Simulation summary

At the G0W0 with spin-orbit coupling level, triclinic AgTaS3 (No. 2) shows a calculated band gap of 1.29 eV. According to r²SCAN, osbornite (titanium mononitride) has an energy above competing phases of -67 meV/atom and a states at Fermi level of 0.41 per eV per atom. According to r²SCAN, BeB2O4 (P21/m) has a formation energy of -2.67 eV per atom. According to r2SCAN+rVV10, monoclinic In3AsS6 (No. 12) has a net magnetic moment of 0.00 μB per atom. At the r²SCAN level, monoclinic HfZnSi2 (No. 10) shows a volume of 15.7 Å³ per atom. At the r2SCAN+U level, orthorhombic Mg2CoSe3 (No. 44) shows a calculated least direct gap of 1.46 eV. At the r2SCAN+rVV10 level, monoclinic Sb2SiS5 (No. 14) shows a volume of 25.7 Å³ per atom. At the r²SCAN level, tetragonal BaRh4Si4 (No. 87) shows a density of 6.94 g/cm³, a cohesive energy of 5.44 eV/atom and a states at Fermi level of 0.37 per eV per atom. According to r2SCAN+U, orthorhombic Fe3RhO6 (No. 33) has a shear modulus of 62 GPa and a Young's modulus of 167 GPa. At the r²SCAN level, orthorhombic Zn2ZrO4 (No. 60) shows a density of 5.59 g/cm³, an energy above competing phases of 127 meV/atom and a cohesive energy of 5.27 eV/atom. At the r²SCAN level, Ni2CuSi2 (P21/m) shows a formation energy of -0.32 eV per atom. At the r2SCAN+U+rVV10 level, tetragonal K2MoBr6 (No. 128) shows a volume of 30.5 Å³ per atom. At the the RPA on two polymorphs level, hexagonal scandium trifluoride (ScF3) (No. 191) shows a correction by the RPA to the energy above the start of 0.0 meV per atom, an energy above the start by the RPA of 0.0 meV per atom and a lowering by the RPA of the energy above the start of 0.0 meV per atom. At the r²SCAN level, cubic TiTc3O12 (No. 229) shows a net magnetic moment of 0.00 μB per atom. At the r2SCAN+rVV10 level, monoclinic Ti3CO3 (No. 12) shows a volume of 10.5 Å³ per atom. At the HSE level, triclinic BiTiOsO6 (No. 1) shows a calculated least direct gap of 2.33 eV and a density of 6.71 g/cm³. According to GGA-PBEsol, monoclinic HfFeCoH3 (No. 5) has a density of 10.35 g/cm³, an energy above competing phases of 146 meV/atom and a states at Fermi level of 0.57 per eV per atom. According to r2SCAN+U, orthorhombic LiV2O5 (No. 62) has a net magnetic moment of 0.00 μB per atom. At the r2SCAN+rVV10 level, monoclinic PtAu2O5 (No. 11) shows a density of 9.29 g/cm³, an energy above competing phases of 84 meV/atom, a cohesive energy of 3.78 eV/atom and a states at Fermi level of 0.17 per eV per atom. At the HSE level, wurtzite-derived cadmium germanium nitride shows a volume of 13.1 Å³ per atom. At the r2SCAN+U level, monoclinic CuMgV2O6 (No. 5) shows a formation energy of -2.26 eV per atom. At the r²SCAN level, Ti2V5Ga (Fm-3m) shows a bulk modulus of 115 GPa. At the r²SCAN level, tetragonal sodium iron arsenide (NaFeAs) (No. 129) shows a bulk modulus of 47 GPa. Experiment gives it a bulk modulus of 52.3 GPa (powder, synchrotron X-ray diffraction below 2.1 GPa). According to r2SCAN+rVV10, the (001) facet of tetragonal arsenic pentachloride (AsCl5) (No. 129) (remark: perhaps lowered by a distortion) has a surface energy of 0.12 J/m².